{"formula": "hexagonal yttrium oxide sulfide", "sg": "P3̄m1", "xc": "GGA-PBE", "reciprocal of the direction-averaged inverse hole effective mass [m₀]": 1.039}
{"formula": "SiO2", "sg": "Fddd", "case": "+0.5% biaxial strain in the (001) plane", "xc": "GGA-PBEsol", "⟨ε∞⟩": 2.370, "static refractive index n(0) averaged over directions": 1.539, "experimental value": "unstrained SiO2 (amorphous): electronic permittivity = 2.098 (extrapolated from visible refractive index, refractive index dispersion); unstrained SiO2 (amorphous, fused silica): refractive index = 1.484 (at 313.2 nm)"}
{"formula": "In₂GaP₂Sb", "sg": "Imm2", "xc": "DFT-LDA", "remark": "doubtful: the gap is so narrow that the bands may be inverted", "average electron effective mass [m₀]": 0.03}
{"formula": "SnGeBi4Te8", "case": "sheet, +3% uniaxial strain in its plane, at right angles to a shortest lattice vector, other dimensions held", "xc": "GGA-PBE", "average nearest-neighbor distance [angstrom]": 3.083, "out-of-plane distance between the outermost atoms [angstrom]": 11.04, "shortest Bi–neighbor distance in the first coordination shell [angstrom]": 3.073, "d_max from Bi to its first coordination shell [angstrom]": 3.379}
{"formula": "rocksalt tin monotelluride", "xc": "GGA-PBE", "VRH shear modulus G [GPa]": 27.93, "Hill Young's modulus EH [GPa]": 68.27, "c11 [GPa]": 116.9, "c12 [GPa]": 2.96, "c44 [GPa]": 16.57, "Poisson's ratio (Voigt–Reuss–Hill average)": 0.222, "experimental value": "shear modulus = 19.7 GPa (ultrasonic pulse echo), Young's modulus = 51.2 GPa (ultrasonic pulse echo), C11 = 109.3 GPa (cubic, 293 K), C12 = 2.1 GPa (298 K), C44 = 11.33 GPa (rock salt, 300 K), Poisson's ratio = 0.267 (isotropic average of measured elastic constants)"}
{"formula": "CuSn", "sg": "P6/mmm", "case": "+2.4% biaxial strain parallel to (0001)", "xc": "SevenNet-0 (machine-learned potential)", "energy relative to the unstrained structure [meV atom⁻¹]": 6.165, "direction-averaged in-plane stress σip (positive for tension) [GPa]": 1.945}
{"formula": "ordered Na₀.₅Li₀.₅Sn₂O₃", "sg": "P3̄m1", "case": "in the NaLiNi₄O₆ lattice", "xc": "GGA-PBE", "remark": "doubtful", "D(E) averaged from about 0.4 eV below to about 0.4 eV above EF [states/eV per atom]": 0.289}
{"formula": "Mg2MoAs2F", "sg": "P-6m2", "xc": "GGA-PBE", "D(E) averaged from about 0.2 eV below to about 0.2 eV above EF [states/eV per atom]": 0.332}
{"formula": "PbSb₂Te₄", "case": "atomically thin sheet", "xc": "rVV10", "CBM depth below vacuum [eV]": 4.54}
{"formula": "TbAs", "sg": "Fm-3m", "case": "-0.5% uniaxial strain along [110]", "xc": "r²SCAN", "remark": "doubtful: the cell isn't fully relaxed", "mean atomic volume [Å³/atom]": 24.7, "experimental value": "unstrained TbAs (Fm-3m): volume = 24.69 Å³/atom (diffraction)"}
{"formula": "AgAuCoO₂", "sg": "C2/c", "xc": "r²SCAN", "magnetic moment per atom [μB/atom]": 0.00}
{"formula": "ordered Cd₀.₅Zn₀.₅S", "sg": "Ima2", "case": "-1.5% biaxial strain parallel to (100)", "xc": "HSE06@PBE", "computed lowest direct bandgap [eV]": 2.413}
{"formula": "NdAuSn", "sg": "P6₃mc", "xc": "MACE-MPA-0 (machine-learned potential)", "mean atomic volume [Å³/atom]": 25.4}
{"formula": "face-centered cubic palladium", "xc": "PBE+SOC", "D(E) averaged from about 0.2 eV below to about 0.2 eV above EF [states/eV per atom]": 2.044, "average vF [10⁵ m/s]": 2.902}
{"formula": "PbCdSSe", "sg": "R3m", "xc": "PBE0", "computed lowest direct bandgap [eV]": 2.421}
{"formula": "GaBP₂", "sg": "R3m", "xc": "GGA-PBE", "reciprocal of the direction-averaged inverse hole effective mass [m₀]": 0.265}
{"formula": "Li₂TiMoO₆", "sg": "R3", "case": "in the Li₂ZrMoO₆ lattice", "xc": "HSE", "computed lowest direct bandgap [eV]": 4.508}
{"formula": "PdPt₃GeSi", "sg": "Pmma", "xc": "GGA-PBEsol", "D(E) averaged from about 0.4 eV below to about 0.4 eV above EF [states/eV per atom]": 0.439}
{"formula": "Ru₆BSi₂", "sg": "P6̄2m", "xc": "SevenNet-0 (machine-learned potential)", "c44 [GPa]": 56.82, "Poisson's ratio (Voigt–Reuss–Hill average)": 0.461}
{"formula": "Hf₅Nb₃C₈", "sg": "P4/mmm", "case": "P4/mmm ordering, 17% unlike pairs", "xc": "r²SCAN", "D(E) averaged from about 0.4 eV below to about 0.4 eV above EF [states/eV per atom]": 0.222}
{"formula": "Cu2InGaO4", "sg": "P-3m1", "case": "+2.4% uniaxial strain along [1-100], other dimensions held", "xc": "GGA-PBEsol", "remark": "doubtful", "reciprocal of the direction-averaged inverse hole effective mass [m₀]": 2.901}
{"formula": "Pb₃ZrTi₂O₉", "sg": "P4mm", "xc": "rev-vdW-DF2", "computed energy gap [eV]": 1.68}
{"formula": "Zr₂MoN₃", "sg": "P3̄m1", "case": "uniaxial strain ε = -2.4% along [0001]", "xc": "PET-OMat-S (machine-learned potential)", "mean atomic volume [Å³/atom]": 11.3}
{"formula": "ordered In₀.₇₅Ga₀.₂₅Se", "sg": "I4̄2m", "xc": "PET-MAD-S 1.6 (machine-learned potential)", "lowest optical phonon frequency at Γ (imaginary shown as negative) [cm^-1]": -35.79}
{"formula": "MgZn2-type ScRu₂", "xc": "r²SCAN", "mean atomic volume [Å³/atom]": 16.2}
{"formula": "TaWTi₂N₄", "sg": "P3m1", "case": "uniaxial strain ε = +0.8% along [0001]", "xc": "GGA-PBEsol", "D(E) averaged from about 0.4 eV below to about 0.4 eV above EF [states/eV per atom]": 0.401, "energy relative to the unstrained structure [meV atom⁻¹]": 1.092, "uniaxial normal stress (compression negative) [GPa]": 4.894}
{"formula": "ordered GaTe₀.₂₅Se₀.₅S₀.₂₅", "sg": "Cm", "xc": "rev-vdW-DF2", "average electron effective mass [m₀]": 0.18}
{"formula": "Ti₂NbVS₈", "sg": "Pmmm", "case": "shear strain of +1.5% between the [010] and [100] directions", "xc": "AM05", "D(E) averaged from about 0.4 eV below to about 0.4 eV above EF [states/eV per atom]": 0.479, "largest single-site spin moment (m_max) [μ_B]": 0.002}
{"formula": "ordered Ga₀.₅Al₀.₅P₀.₂₅Sb₀.₇₅", "sg": "Pm", "case": "+2.25% biaxial strain parallel to (001)", "xc": "PBE+D3", "mean atomic volume [Å³/atom]": 28.2}
{"formula": "AlBNAs", "sg": "P6̄m2", "xc": "rVV10", "remark": "doubtful: it relaxed to a cell whose proportions differ from the given one's by over 8%", "lowest optical phonon frequency at Γ (imaginary shown as negative) [cm^-1]": 41.00}
{"formula": "CuPt-ordered InGaAs2", "sg": "R3m", "xc": "GGA-PBEsol", "density ρ [g/cm3]": 5.451, "average nearest-neighbor distance [angstrom]": 2.500, "cell length a [angstrom]": 4.156, "c-axis lattice parameter [angstrom]": 20.43, "mean bond length between the As site and its 4 nearest neighbours [angstrom]": 2.550}
{"formula": "Co₃Cu₂", "sg": "C2/m", "xc": "GGA-PBE", "D(E) averaged from about 0.2 eV below to about 0.2 eV above EF [states/eV per atom]": 1.010, "DOS spin polarization near EF [%]": -68.61, "largest single-site spin moment (m_max) [μ_B]": 1.598}